First-principles data

Q: What does DFT-PBEsol give for rhombohedral Sr2NI (strontium nitride iodide) (R-3m)?
A: The lowest optical phonon at the zone centre (negative if imaginary) is 65.93 cm⁻¹.

Task: estimate the SCAN result for 3R-molybdenum(IV) selenide.
Answer: theoretical band gap 0.98 eV
Experiment gives MoSe2 (3-layer polytype, R3m) an optical gap of 1.51 eV (nanostructure, 2 layers, photoluminescence).

Q: What does DFT-PBEsol give for In2GaAlO6 (P-6m2) (+0.8% uniaxial strain along [0001])?
A: The volume is 11.3 Å³ per atom.

Task: estimate the rigid-ion Morse (force field) result for cubic Cu2O (dicopper oxide) (Pn-3m) (+2.4% biaxial strain in (110), no Poisson relaxation).
Answer: lowest optical phonon at the zone centre (negative if imaginary) 53.96 cm⁻¹

Q: What does GW (G0W0 from PBE) give for WZ aluminium arsenide?
A: The theoretical band gap is 2.39 eV.
When AlAs (F-43m) is measured, the band gap is 2.16 eV.

Q: What does PET-MAD-S 1.6 (machine-learned potential) give for monoclinic Pt3TiSi3Ge (Pm)?
A: The shear modulus (Hill average) is 56.77 GPa and the Young's modulus (Hill average) is 150.8 GPa.

Task: estimate the MACE-MPA-0 (machine-learned potential) result for tetragonal GaMnNi2 (I4/mmm) (uniaxially strained by +3% along [100]).
Answer: energy relative to the unstrained cell 2.741 meV/atom and uniaxial stress, positive in tension 2.062 GPa

Task: estimate the SevenNet-0 (machine-learned potential) result for tetragonal WSr2TeO8 (I-4).
Answer: bulk modulus 62 GPa

Q: What does DFT-HSE06 give for rhombohedral ScAlO3 (scandium orthoaluminate) (R32) (+1.5% biaxial strain parallel to (10-10)) (remark: doubtful: the step to a band edge, which was taken from another method's bands, may not hold here)?
A: The theoretical smallest direct gap is 6.383 eV.

Task: estimate the PBE+U result for rhombohedral Ga3VO6 (R3).
Answer: formation energy -2.29 eV per atom

Task: estimate the DFT-PBEsol result for trigonal Cd2SSe (P3m1).
Answer: hole mass (harmonic mean over directions) 0.221 m_e

Q: What does DFT-PBEsol give for RuMoCN (P-6m2) (at 2 GPa)?
A: The lattice constant a is 2.861 Å, the lattice constant c is 11.08 Å, the density is 9.436 g/cm³, the mean distance to the nearest neighbour is 2.128 Å, the shortest distance from N to its first shell of neighbours is 2.113 Å and the longest distance from N to its first shell of neighbours is 2.208 Å.

Task: estimate the DFT (LDA) result for monoclinic FePd2LiO4 (C2/m) (+3% biaxial strain parallel to (010)).
Answer: magnetic moment 0.27 μB per atom

Task: estimate the DFT-PBE result for orthorhombic Zn3PBi (Pmm2) (+2.4% biaxial strain parallel to (001)).
Answer: theoretical band gap 0.00 eV

Task: estimate the DFT-PBEsol result for orthorhombic Ga2NbMn (Pmn21) (remark: not the ground state).
Answer: density of states within about 0.2 eV of the Fermi level 0.584 states/eV per atom, spin polarisation near the Fermi level 3.44 % and largest spin moment on one atom 2.096 μB

Task: estimate the revTPSS result for ScTaMo2 (P2/m) (+2% biaxial strain in the (001) plane).
Answer: density of states within about 0.2 eV of the Fermi level 1.009 states/eV per atom and mean Fermi velocity 3.956 10⁵ m/s

Q: What does HSE06@PBE give for monoclinic ZnMg5O6 (P2/m) (uniaxially strained by -3.6% along [001])?
A: The theoretical smallest direct gap is 5.467 eV.

Q: What does DFT (LDA) give for orthorhombic NiCo3Fe4 (Cmmm) (-1.5% biaxial strain in (001), no Poisson relaxation)?
A: The density of states within about 0.2 eV of the Fermi level is 0.959 states/eV per atom, the spin polarisation near the Fermi level is -54.62 %, the largest spin moment on one atom is 2.586 μB, the energy relative to the unstrained cell is 8.951 meV/atom and the mean in-plane stress, positive in tension is -9.054 GPa.

Task: estimate the WC result for orthorhombic BiSn2Ni6Sb (Pmm2).
Answer: density of states within about 0.2 eV of the Fermi level 0.536 states/eV per atom

Task: estimate the SevenNet-l3i5 (machine-learned potential) result for rhombohedral AlGaPSb (R3m).
Answer: volume 25.4 Å³ per atom

Task: estimate the DFT-PBEsol result for orthorhombic Mo5Ta3 (Pmmm) (-3% biaxial strain parallel to (010)).
Answer: density of states within about 0.2 eV of the Fermi level 0.506 states/eV per atom, energy relative to the unstrained cell 38.28 meV/atom and mean in-plane stress, positive in tension -13.22 GPa

Q: What does rigid-ion Morse (force field) give for orthorhombic Sn2ZrCa3O9 (Cmmm) (remark: without LO-TO splitting)?
A: The highest zone-center phonon is 1006 cm⁻¹.

Task: estimate the DFT (LDA) result for hexagonal SbI3 (antimony(III) iodide) (P63).
Answer: volume 38.2 Å³ per atom
In the lab, SbI3 (R-3) shows a volume of 42.20 Å³/atom (diffraction).

Task: estimate the DFT (LDA) result for rhombohedral NbVCO (R3m).
Answer: volume 10.0 Å³ per atom

Task: estimate the DFT (LDA) result for ScBN2 (P-6m2) (remark: doubtful: it relaxed to a cell whose proportions differ from the given one's by over 8%).
Answer: density of states within about 0.2 eV of the Fermi level 0.442 states/eV per atom and mean Fermi velocity 1.797 10⁵ m/s

Q: What does DFT-PBE give for tetragonal TiNbPb2O6 (P4/mmm) (uniaxially strained by +1% along [110])?
A: The lattice constant a is 4.041 Å, the lattice constant c is 8.042 Å, the density is 8.236 g/cm³, the mean distance to the nearest neighbour is 2.159 Å, the shortest distance from O to its first shell of neighbours is 1.998 Å and the longest distance from O to its first shell of neighbours is 2.023 Å.

Task: estimate the RPBE result for trigonal Al2SrGe2 (P-3m1).
Answer: density of states within about 0.2 eV of the Fermi level 0.108 states/eV per atom

Task: estimate the revPBE result for LiNbO3-type nickel titanium oxide.
Answer: magnetic moment 0.00 μB per atom
When NiTiO3 (R-3) is measured, the saturation moment per atom is 0.446 μB (in a saturating field, 1.5 K, pulsed-field magnetisation).

Task: estimate the PBE+U result for trigonal FeRuBa2O6 (P-3m1).
Answer: largest spin moment on one atom 4.240 μB

Q: What does PBE+D3(BJ) give for trigonal MoSnSe3Te (P3m1)?
A: The formation energy is -0.29 eV per atom.

Q: What does DFT-PBEsol give for Ba2PbSnO6 (P4/mmm)?
A: The volume is 14.8 Å³ per atom.

Task: estimate the Stillinger-Weber (force field) result for rhombohedral Zn5CdS6 (R3m) (uniaxially strained by +1% along [0001]).
Answer: energy relative to the unstrained cell 0.518 meV/atom and uniaxial stress, positive in tension 0.787 GPa